Ti5ZnGa2 (space group I4/mcm) | r2SCAN meta-GGA | maximum local magnetic moment 0.79 Bohr magnetons | magnetization 0.00 T | absolute value of the spin polarization at E_F 0.0 % | ferromagnetic stabilization energy relative to the lowest competing magnetic order -5 meV per magnetic atom
ordered Hf₀.₅Ti₀.₅O₂ (space group C2/m, no. 12) | r2SCAN meta-GGA | calculated band gap 3.17 eV; vs lab value: Hf0.5Ti0.5O2 (orthorhombic, Pbcn): optical gap 3.42 eV (film, annealed, indirect allowed transition, XPS Hf:Ti 0.38:0.62, optical absorption)
InAlF4 (space group F-43m) | GGA-PBE | ΔE_f -2.84 eV/atom
CoGeO₃ (space group C2/c, no. 15) | r2SCAN+U | V/N 11.1 Å^3/atom; vs lab value: volume 11.11 Å³/atom (diffraction)
WC (space group P6₃/mmc, no. 194) | r2SCAN meta-GGA | volumetric mass density 15.90 g cm⁻³ | energy of cohesion 7.73 eV/atom | density of states at the Fermi level 0.217 per eV per atom; vs lab value: WC (P-6m2): density 15.5 g/cm³ (ceramic, typical value); WC (hexagonal, P-6m2): cohesive energy 8.31 eV per atom (atomization energy from thermochemical data at 298 K)
SrOs₂O₆ (space group P3̄1m, no. 162) | r2SCAN meta-GGA | calculated minimum vertical gap between the valence and conduction bands 1.17 eV
In2Se3 (space group I41/amd) | r2SCAN+rVV10 | V/N 27.1 Å^3/atom; vs lab value: In2Se3 (R-3m): volume 27.85 Å³/atom (diffraction)
K3Ta3O6(BO3)2 (space group P-62m) | GGA-PBE | calculated minimum vertical gap between the valence and conduction bands 2.80 eV; vs lab value: band gap 4.2 eV (powder)
MnTi₂O₄ (space group Cmcm, no. 63) | r2SCAN+U | ΔE_f -2.83 eV/atom
SrCd₂Sb₂ (space group P3̄m1, no. 164) | HSE06 hybrid DFT | calculated minimum vertical gap between the valence and conduction bands 0.67 eV
trigonal Mg₃As₂ | r2SCAN+rVV10 | calculated minimum vertical gap between the valence and conduction bands 1.71 eV; vs lab value: Mg3As2 (cubic, Ia-3): band gap 2.6 eV
Ce₂U₅O₁₃ (space group R3̄m, no. 166) | r2SCAN+U (remark: the magnetic order is undecided) | maximum local magnetic moment 1.73 Bohr magnetons | magnetization 0.41 T
VCoB₃ (space group Cmcm, no. 63) | GGA-PBE | net spin moment 0.00 μB per atom
c-Zr₃N₄ (space group I4̄3d, no. 220), compare: structure | GGA-PBE | PBE-optimized volume 11.14 Å^3/atom | formation energy (DFT-PBE) -1.483 eV/atom; vs lab value: volume 10.94 Å³/atom (diffraction)
KRa₂Nb₃O₁₀ (space group P1, no. 1) | HSE06 hybrid DFT | net spin moment 0.00 μB per atom
Ba₂SrTaO₆ (space group I4/m, no. 87) | r2SCAN meta-GGA | volumetric mass density 6.49 g cm⁻³ | energy above the convex hull of competing phases 81 meV atom⁻¹ | energy of cohesion 6.07 eV/atom